Computed values

Ag2 Au1 Sn1 (space group Fm-3m, cubic) | PET-MAD-S 1.6 (machine-learned potential) | formation enthalpy 0.06 eV/atom
Mo2 Se8 Ta1 W1 (space group Pmm2, orthorhombic), +2.4% isotropic strain within the (010) plane | PBE+D3(BJ) (remark: doubtful) | density of electronic states g(E) within roughly 0.4 eV on either side of the Fermi level 0.260 states/eV per atom
Co3 Fe4 Ni1 (space group Cmmm, orthorhombic), -1.5% biaxial strain parallel to (001), zero out-of-plane strain | DFT-PBEsol | nearest-neighbor distance averaged over all atoms 2.391 Å | shortest center-to-vertex distance in the Fe coordination polyhedron 2.385 Å
Ga2 Ge1 Mg1 N4 (space group I-4, tetragonal) | DFT-PBEsol | minimum optical phonon frequency ω_min at the Γ point (imaginary modes negative) 198.9 cm^-1 | mean electronic dielectric constant ε_∞ 5.652
Bi1 Ge1 S4 Sb1 (space group I-4m2, tetragonal) | DFT (LDA) | formation enthalpy -0.24 eV/atom
Hg4 Se3 Te1 (space group P3m1, trigonal) | SevenNet-0 (machine-learned potential) (remark: without LO-TO splitting) | maximum zone-center phonon frequency (no LO-TO splitting) 155 cm^-1
Br4 Li1 Sc1 (space group Cmmm, orthorhombic) | PBE+D3(BJ) | mass density 3.866 g/cc | nearest-neighbor distance averaged over all atoms 2.630 Å | a-axis length 8.703 Å | unit-cell parameter b 9.416 Å | c 3.895 Å | mean Sc-site bond distance (CN = 6) 2.651 Å
ZrV5CN5 (space group P3m1), -1% biaxial strain in the (0001) plane | revTPSS | calculated electronic band gap 0.00 eV
Li1 S2 Sb1 (space group C2/c, monoclinic) | DFT-r2SCAN (remark: doubtful) | nearest-neighbor distance averaged over all atoms 2.529 Å
rocksalt CaS (space group Fm-3m, cubic), +2.4% isotropic strain within the (111) plane | DFT-PBE | E_strain 8.992 meV atom⁻¹ | avg. in-plane stress (+ = tension) 2.514 GPa
CoAl (space group R-3m), -0.75% uniaxial strain along [11-20] | DFT-PBEsol | magnetic moment per atom 0.31 μB per atom
C2 Si1 Ta1 (space group P3m1, trigonal) | PET-OMAD-S (machine-learned potential) | bulk modulus 210 GPa
Nb3AlN4 (space group Pm-3m) | DFT-PBE | bulk modulus 276 GPa
BN (space group P-6m2), +1% biaxial strain in the (0001) plane | GW (G₀W₀@PBE) | calculated lowest direct bandgap 6.014 eV [measured: BN (hexagonal (layered), P63/mmc): smallest direct gap 6.42 eV (film, 300 K, photocurrent excitation spectroscopy)]
Mg1 Mn1 Se2 (space group Cm, monoclinic), keeping the MgMnS2 lattice | SCAN | largest atomic spin magnetic moment 4.345 Bohr magnetons
C6 Si5 Sn1 (space group P3m1, trigonal), -2.4% isotropic strain within the (0001) plane | DFT-PBE | perpendicular strain ε_⊥ along the (0001) normal 0.552 %